DFT results

CsYSnCl<sub>6</sub> [P312] was studied in HSE06 hybrid DFT, where its calculated electronic band gap equals 4.8 eV. Within HISS, YNiHgSn2 [I-4m2] is found to have a calculated electronic band gap of 0.0 eV. TaRhRuCu [F-43m] was studied in OFR2, where its calculated electronic band gap equals 0.0 eV. orthorhombic ruthenium diboride (under biaxial strain of +1% in the (100) plane) was studied in HISS, where its calculated electronic band gap equals 0.0 eV. Experiment gives unstrained RuB2 (orthorhombic layered, puckered boron honeycomb, Pmmn) a band gap of 0 eV (metallic, no gap). Within DFT-LDA, Y3CuZn2 [P-3m1] is found to have a calculated electronic band gap of 0.0 eV. Within SCAN, Cs<sub>2</sub>RbScF<sub>6</sub> [Fm-3m] is found to have a calculated electronic band gap of 7.5 eV. Cd<sub>4</sub>PbS<sub>3</sub>Te<sub>2</sub> [R3m] (using the Cd<sub>4</sub>HgS<sub>3</sub>Te<sub>2</sub> cell parameters) was studied in r2SCAN meta-GGA, where its calculated electronic band gap equals 0.7 eV. ordered Sn<sub>0.375</sub>Si<sub>0.125</sub>Ge<sub>0.5</sub> [Cm] (external pressure of 1.5 GPa) was studied in HSE06 hybrid DFT, where its calculated electronic band gap equals 0.0 eV. Fr2MnI2Cl4 [I4/mmm] was studied in LAK, where its calculated electronic band gap equals 0.0 eV. Pb3Zn2SeTe4 [R3m] was studied in DFT (PBEsol), where its calculated electronic band gap equals 0.0 eV. CaLa2Pt3 [P4/mmm] was studied in mBEEF, where its calculated electronic band gap equals 0.0 eV. Within DD-RSH-CAM, YNbS<sub>4</sub> [C2/c] is found to have a calculated electronic band gap of 1.0 eV. Within SCAN, trinickel boride [R-3c] is found to have a calculated electronic band gap of 0.0 eV. As measured, Ni3B (Pnma) has a band gap of 0 eV (a metal, no gap). rock-salt lead(II) selenide [Fm-3m] (under biaxial strain of -1.2% in the (110) plane) was studied in HSE06 hybrid DFT, where its calculated electronic band gap equals 0.6 eV. Experimentally, unstrained PbSe (cubic, Fm-3m) has a band gap of 0.27 eV (300 K). Within DSH, BaCdW<sub>2</sub>O<sub>8</sub> [I-4m2] is found to have a calculated electronic band gap of 6.5 eV. Within vdW-DF3-opt2, strontium orthogermanate [P2<sub>1</sub>/m] is found to have a calculated electronic band gap of 3.6 eV. Within HSE06 hybrid DFT, ordered Zn<sub>0.4</sub>Hg<sub>0.6</sub>Te [I-4m2] is found to have a calculated electronic band gap of 0.7 eV. Within r2SCAN meta-GGA, MgAl4As4Se [R3m] (on the lattice of CdAl4As4Se) is found to have a calculated electronic band gap of 1.7 eV. calcium telluride [P6<sub>3</sub>/mmc] was studied in HSE06 hybrid DFT, where its calculated electronic band gap equals 2.5 eV. In the lab, CaTe (Fm-3m) shows an optical gap of 4.1 eV. Within HSE06 hybrid DFT, ordered MgTe<sub>0.25</sub>Se<sub>0.75</sub> [Pm-3m] (under biaxial strain of -2% in the (111) plane) is found to have a calculated electronic band gap of 1.9 eV. Within HISS, Ti<sub>4</sub>MoAl [P4/mmm] is found to have a calculated electronic band gap of 0.0 eV. Within PBEsol+D3, Ga<sub>2</sub>AlN<sub>3</sub> [Cmc2<sub>1</sub>] is found to have a calculated electronic band gap of 2.8 eV. In the lab, Ga2AlN3 (alloy, P63mc) shows a band gap of 4.09 eV (film, photoluminescence peak). LiNbO3-type zinc metatitanate [R3c] (+1.6% uniaxial strain parallel to [1-100]) was studied in HSE06 hybrid DFT, where its calculated electronic band gap equals 4.5 eV. Experimentally, unstrained ZnTiO3 (R-3) has a band gap of 3.06 eV. Ni<sub>3</sub>O<sub>4</sub> [Cmmm] was studied in HSE06 hybrid DFT (remark: not the ground state; doubtful: it relaxed to a cell whose proportions differ from the given one's by over 8%), where its calculated electronic band gap equals 0.0 eV.